Calculated properties

Task: estimate the PBE0 result for TiTl2FCl4 (P4/mmm) (remark: doubtful).
Answer: calculated max. energy gap near EF 3.002 eV

Task: estimate the HSE06 hybrid DFT result for ordered AlAs0.5Sb0.5 (P3m1).
Answer: calculated max. energy gap near EF 1.173 eV and calculated HOMO-LUMO gap 1.173 eV

Task: estimate the TPSSh result for Zn substituting for B (site 2 of 2) in CaB4O7 (Pmn21) (1 in 16).
Answer: calculated max. energy gap near EF 5.816 eV, calculated HOMO-LUMO gap 1.373 eV, total spin moment ms of the cell 1 μ_B and maximum atom-resolved spin moment 0.359 μ_B

Task: estimate the HSE06 hybrid DFT result for Mg2Cd2ZnS5 (Cm).
Answer: calculated max. energy gap near EF 3.079 eV and calculated HOMO-LUMO gap 3.079 eV

Q: What does HSE06 hybrid DFT give for a neutral Va_{F} center in AlBaBO3F2 (P63/m) (48-atom supercell)?
A: The calculated max. energy gap near EF is 4.964 eV, the calculated HOMO-LUMO gap is 1.875 eV, the total spin moment ms of the cell is 1 μ_B and the maximum atom-resolved spin moment is 0.038 μ_B.
Experiment gives undoped AlBaBO3F2 (P-62c) an optical gap of 7.52 eV (UV absorption edge).

Task: estimate the DFT (PBEsol) result for a La_{Zr} center (next to 6 S) in ordered Hf0.6Zr0.4S1.2Se0.8 (P3m1) (1 of 6 replaced).
Answer: calculated max. energy gap near EF 0.422 eV and calculated HOMO-LUMO gap 0.000 eV

Q: What does B1WC give for TlScK2I6 (R3)?
A: The calculated max. energy gap near EF is 3.478 eV and the calculated HOMO-LUMO gap is 3.478 eV.

Q: What does r2SCAN0 give for AgK2Sb (Cmcm)?
A: The calculated max. energy gap near EF is 2.507 eV and the calculated HOMO-LUMO gap is 2.507 eV.

Q: What does HSE06 hybrid DFT give for a neutral H_{i} center in ordered Ba0.5Sr0.5SeO3 (R-3) (30-atom supercell)?
A: The calculated max. energy gap near EF is 2.100 eV, the calculated HOMO-LUMO gap is 2.100 eV and the total spin moment ms of the cell is 1 μ_B.

Q: What does HLE16 give for ordered Ba0.5Sr0.25Ca0.25S (P2/m)?
A: The calculated max. energy gap near EF is 3.496 eV and the calculated HOMO-LUMO gap is 3.496 eV.

Task: estimate the DD-PBE0 result for a Ge_{O} center (next to 3 Nb) in B-Nb2O5 (1 of 20 replaced).
Answer: calculated max. energy gap near EF 2.285 eV and calculated HOMO-LUMO gap 1.368 eV
When undoped Nb2O5 (phase not stated) is measured, the band gap is 3.4 eV (approximate).

Q: What does HSE06 hybrid DFT give for a neutral Li_{i} center in Ca2GeP2 (Cmc21) (30-atom supercell)?
A: The calculated max. energy gap near EF is 0.606 eV and the calculated HOMO-LUMO gap is 0.000 eV.

Q: What does HSE06+D3(BJ) give for a neutral O interstitial in Zr3SSe5 (P3m1) (36-atom cell)?
A: The calculated max. energy gap near EF is 0.629 eV and the calculated HOMO-LUMO gap is 0.629 eV.

Q: What does DD-RSH-CAM give for a H_{O} center in anatase (TiO2) (12.5% H substitution)?
A: The calculated max. energy gap near EF is 3.008 eV, the calculated HOMO-LUMO gap is 0.161 eV, the total spin moment ms of the cell is 1 μ_B and the maximum atom-resolved spin moment is 0.359 μ_B.
Measurements on undoped TiO2 (anatase, I41/amd) find a band gap of 3.2 eV (bulk value).

Q: What does DD-PBE0 give for TeBr4 (P-1)?
A: The calculated max. energy gap near EF is 3.092 eV and the calculated HOMO-LUMO gap is 3.092 eV.

Q: What does HSE06 hybrid DFT give for Ba3SiO (Imma)?
A: The calculated max. energy gap near EF is 0.379 eV and the calculated HOMO-LUMO gap is 0.379 eV.
When Ba3SiO (orthorhombic inverse perovskite, Pnma) is measured, the band gap is 0.62 eV (ceramic, 300 K, diffuse reflectance).

Task: estimate the HSE06 hybrid DFT result for a neutral Va_{I} center in ordered Ca2NCl0.5I0.5 (R-3m) (32-atom supercell) (remark: doubtful: the run may have ended in a false, metastable or unconverged electronic or spin state).
Answer: calculated max. energy gap near EF 1.732 eV, calculated HOMO-LUMO gap 0.000 eV and total spin moment ms of the cell 0.500 μ_B

Task: estimate the HSE06 hybrid DFT result for ordered Si0.5Ge0.5 (P21/m).
Answer: calculated max. energy gap near EF 0.974 eV and calculated HOMO-LUMO gap 0.974 eV
As measured, Si0.5Ge0.5 (alloy, amorphous) has an optical gap of 1.43 eV (film, hydrogenated a-Si,Ge:H, about 50 at.% Ge, magnetron sputtered, Tauc plot).

Task: estimate the revPBE0 result for a Te_{Br} center (2-fold site) in CdInBr3 (Pnma) (1 of 24 replaced) (remark: doubtful).
Answer: calculated max. energy gap near EF 1.923 eV

Task: estimate the HSE06 hybrid DFT result for Ag substituting for Mg (site 1 of 2) in Mg2HgTe3 (Cc) (8.33% Ag).
Answer: calculated max. energy gap near EF 1.779 eV and calculated HOMO-LUMO gap 0.000 eV

Task: estimate the DFT (PBEsol) result for a Cd_{Al} center (site 6 of 7) in ordered In0.125Al0.875P0.25As0.75 (Pm) (1 of 14 replaced) (remark: doubtful: the moment doesn't fit the electron count, so bands are partly filled on this k-mesh).
Answer: calculated max. energy gap near EF 1.045 eV and calculated HOMO-LUMO gap 0.000 eV

Task: estimate the HSE06 hybrid DFT result for a Nb_{Cu} center in delafossite CuLaO2 (1 of 8 replaced).
Answer: calculated max. energy gap near EF 0.965 eV, calculated HOMO-LUMO gap 0.965 eV, total spin moment ms of the cell 2 μ_B and maximum atom-resolved spin moment 1.431 μ_B

Task: estimate the DFT-LDA result for a Sb_{Te} center (site 2 of 3) in ZnCd2Mg3Te6 (P-4m2) (1 of 24 replaced) (remark: doubtful).
Answer: calculated max. energy gap near EF 1.032 eV

Q: What does r2SCAN meta-GGA give for a Ga_{Ge} center in BeGeSb2 (I-42d) (1 of 10 replaced)?
A: The calculated max. energy gap near EF is 0.210 eV and the calculated HOMO-LUMO gap is 0.000 eV.

Q: What does HSE06 hybrid DFT give for a neutral Va_{Mg} center in ordered Mg0.5Hg0.5Se (I-42d) (32-atom supercell)?
A: The calculated max. energy gap near EF is 1.515 eV and the calculated HOMO-LUMO gap is 0.000 eV.

Task: estimate the r2SCAN meta-GGA result for a neutral Sn_{Te} center (next to 2 Ca, 3 Sn and 1 Sr) in ordered Sr0.5Ca0.5SnTe2 (P2/m) (32-atom supercell).
Answer: calculated max. energy gap near EF 0.944 eV and calculated HOMO-LUMO gap 0.000 eV

Task: estimate the HSE06 hybrid DFT result for LiH2AsOF6 (Imma).
Answer: calculated max. energy gap near EF 7.103 eV and calculated HOMO-LUMO gap 7.103 eV

Task: estimate the HSE06 hybrid DFT result for an As_{O} center in AlZnNO (Pmc21) (1 of 8 replaced) (remark: doubtful).
Answer: calculated max. energy gap near EF 0.941 eV

Task: estimate the HSE06 hybrid DFT result for an Al_{Si} center (6-fold site) in ordered SnGe0.5Si1.5N4 (C2/m) (1 of 6 replaced).
Answer: calculated max. energy gap near EF 1.935 eV, calculated HOMO-LUMO gap 0.000 eV, total spin moment ms of the cell 0.938 μ_B and maximum atom-resolved spin moment 0.148 μ_B

Task: estimate the r2SCAN0 result for a Li_{Si} center in tetragonal SiS2 (I-42d) (1 of 8 replaced) (remark: doubtful).
Answer: calculated max. energy gap near EF 2.745 eV

Task: estimate the optB88-vdW result for a Na_{Ca} center in ZrCaF6 (Cmme) (1 of 4 replaced).
Answer: calculated max. energy gap near EF 6.237 eV and calculated HOMO-LUMO gap 0.000 eV

Task: estimate the HISS result for Te substituting for Se (site 4 of 5) in a sheet of Ga6Se5S (1 in 15).
Answer: calculated max. energy gap near EF 3.240 eV and calculated HOMO-LUMO gap 3.240 eV